[DFT-HSE06] RuNaO4 (No. 88): calculated direct band gap = 1.80 eV
[DFT-HSE06] ScSbO4 (No. 13): calculated direct band gap = 4.85 eV, calculated Eg^SOC = 4.81 eV
[DFT-HSE06] TaS2Cl2 (No. 2): calculated direct band gap = 2.57 eV
[DFT-HSE06] Ba2SrTeO6 (R-3): calculated direct band gap = 5.41 eV, calculated Eg^SOC = 5.29 eV
[r2SCAN+rVV10] tetradymite-type Bi2TeSe2: calculated direct band gap = 0.99 eV [experimental value: Bi2TeSe2 (alloy, R-3m): band gap = 0.25 eV (ARPES at 10-80 K)]
[DFT-r2SCAN] shcherbinaite (V2O5): calculated direct band gap = 2.47 eV [experimental value: smallest direct gap = 2.3 eV (powder, diffuse reflectance)]
[DFT-HSE06] Ca2CuH5 (Ama2): calculated direct band gap = 3.71 eV
[DFT-HSE06] W3Sn2K2O12 (No. 199): calculated direct band gap = 4.52 eV, calculated Eg^SOC = 4.35 eV
[DFT-HSE06] Lu2SiO5 (No. 14): calculated direct band gap = 6.67 eV, calculated Eg^SOC = 6.34 eV [experimental value: Lu2SiO5 (C2/c): optical gap = 6.6 eV (8 K)]
[DFT-HSE06] PbS (P4/mnc): calculated direct band gap = 1.18 eV [experimental value: PbS (rocksalt, Fm-3m): smallest direct gap = 0.41 eV (300 K, direct)]
[DFT-HSE06] CsH2S3 (No. 1): calculated direct band gap = 3.20 eV, calculated Eg^SOC = 3.20 eV
[DFT-HSE06] Mg5Zn2O7 (R-3m): calculated direct band gap = 5.08 eV, calculated density = 4.59 g/cc, energy above the convex hull of competing phases = 37 meV/atom
[DFT-HSE06] cubic AlSb: calculated direct band gap = 2.31 eV [experimental value: smallest direct gap = 2.3 eV (300 K)]
[DFT-HSE06] InBa3KAs2Te2 (No. 10): calculated direct band gap = 1.56 eV, calculated Eg^SOC = 1.49 eV
[DFT-HSE06] Ca4Ti3O10 (Pbca): calculated direct band gap = 4.05 eV
[DFT-HSE06] SnMgTlRbO4 (No. 161): calculated direct band gap = 4.02 eV, calculated density = 5.61 g/cc, energy above the convex hull of competing phases = 67 meV/atom
[r2SCAN+rVV10] Cd2Tl6Br3Cl7 (No. 6): calculated direct band gap = 2.79 eV
[DFT-HSE06] Cd3ZnSe4 (P-43m): calculated direct band gap = 1.70 eV
[DFT-HSE06] Ti3CoO7 (No. 2): calculated direct band gap = 3.17 eV
[DFT-HSE06] NdAsO3 (No. 62) (remark: 4f levels left out): calculated direct band gap = 4.06 eV
[DFT-HSE06] CuGe2N3 (Cmc21): calculated direct band gap = 1.74 eV, calculated Eg^SOC = 1.51 eV
[SCAN] Ba3SiTe3Se2 (No. 56): calculated direct band gap = 1.50 eV
[r2SCANh] Ag2Al2Se3S (C2): calculated direct band gap = 2.60 eV, calculated Eg^SOC = 2.57 eV, calculated density = 4.73 g/cc, energy above the convex hull of competing phases = 3 meV/atom
[DFT-HSE06] Al2Be3F12 (No. 167): calculated direct band gap = 10.36 eV